First-principles data

Within DFT (PBEsol), L12 Fe3Ni is found to have a magnetic moment of 1.50 μB per atom.

Within vdW-DF-C09, CoCu [R-3m] is found to have a magnetic moment of 0.74 μB per atom.

Mn9CrV2O16 [C2/m] was studied in PBE+U, where its magnetic moment equals 0.46 μB per atom.

MnFePt3Ni3 [P4mm] was studied in DFT (PBEsol), where its magnetic moment equals 1.16 μB per atom.

Within DFT (PBE), Fe3CoNi2 [C2/m] is found to have a magnetic moment of 1.76 μB per atom.

LiMnPO4 [Fdd2] was studied in PW91 (remark: not the ground state), where its magnetic moment equals 0.71 μB per atom.

Within DFT (PBE), Sr3HfMoO7 [I4mm] (remark: doubtful) is found to have a magnetic moment of 0.06 μB per atom.

B2 MnAu [Pm-3m] was studied in AM05, where its magnetic moment equals 0.00 μB per atom.

Within PBE+U, CsNiFeF6 [Imma] is found to have a magnetic moment of 0.00 μB per atom.

FeZnAsCl [Cm] (-2.4% biaxial strain in the (001) plane) was studied in DFT-LDA, where its magnetic moment equals 0.00 μB per atom.

Within DFT (PBE), FePt [R-3m] is found to have a magnetic moment of 1.57 μB per atom. Experiment gives FePt (P4/mmm) a saturation moment per atom of 1.7 μB (magnetization).

MnCr4O7 [Cc] was studied in r2SCAN meta-GGA, where its magnetic moment equals 0.00 μB per atom.

Within DFT-LDA, GdAgS2 [R3m] (biaxial ε_∥ = -3.6%, (0001) plane) is found to have a magnetic moment of 1.74 μB per atom.

HfMnGe [P-62m] (+1.5% [0001] uniaxial strain) was studied in WC (remark: doubtful: the result may owe much to the strain of another method's geometry), where its magnetic moment equals 0.55 μB per atom.

Within DFT (PBEsol), Fe3Pb [Fm-3m] is found to have a magnetic moment of 1.66 μB per atom.

Within DFT (PBE), Ru5Co [P-3m1] (biaxial ε_∥ = -1.5%, (0001) plane) is found to have a magnetic moment of 0.19 μB per atom.

Within DFT (PBEsol), LaMnPS [P4/nmm] (at 8 GPa) is found to have a magnetic moment of 0.42 μB per atom.

T′-Pr2CuO4 [I4/mmm] was studied in DFT (PBE), where its magnetic moment equals 0.50 μB per atom.

Within B3LYP, CuFeC2O6 [R-3] (biaxial ε_∥ = -1.5%, (0001) plane) is found to have a magnetic moment of 0.50 μB per atom.

Within DFT (PBE), Lu2CoNi2B6 [Cmmm] is found to have a magnetic moment of 0.00 μB per atom.

Within r2SCAN meta-GGA, Li2CoTiO4 [P-1] is found to have a magnetic moment of 0.38 μB per atom.

MnTe [P63/mmc] (under +3.38% shear between [0001] and [11-20]) was studied in DFT-LDA, where its magnetic moment equals 0.00 μB per atom.

Ba2FeNbO6 [P4/mmm] (biaxial ε_∥ = -3%, (110) plane) was studied in PBE+U (remark: not the ground state), where its magnetic moment equals 0.49 μB per atom.

Within DFT-LDA, Fe6CoPd5 [P4/mmm] is found to have a magnetic moment of 1.67 μB per atom.

K2AgMnF6 [Fm-3m] (constrained to the Rb2AgMnF6 lattice) was studied in DFT (PBEsol), where its magnetic moment equals 0.40 μB per atom.

Within rVV10, tetragonal SrRuO3 [I4/mcm] is found to have a magnetic moment of 0.38 μB per atom. Measurements on SrRuO3 (orthorhombic) find a saturation moment per atom of 0.28 μB (low temperature).

Nd2Ir2O7 pyrochlore (biaxial ε_∥ = +1.5%, (001) plane) was studied in DFT (PBE), where its magnetic moment equals 0.55 μB per atom.

Within PBE+U, KCo3F7 [C2/c] is found to have a magnetic moment of 0.82 μB per atom.

Within DFT (PBE), V2CrCo6Ni3 [R-3m] is found to have a magnetic moment of 0.15 μB per atom.

NiMo [P4/mmm] (on the lattice of NiCu) was studied in rSCAN, where its magnetic moment equals 0.00 μB per atom.

Cs2Ni2As2O7 [Imm2] was studied in r2SCAN meta-GGA, where its magnetic moment equals 0.00 μB per atom.

Mn3NiN [Pm-3m] was studied in DFT (PBE), where its magnetic moment equals 1.47 μB per atom.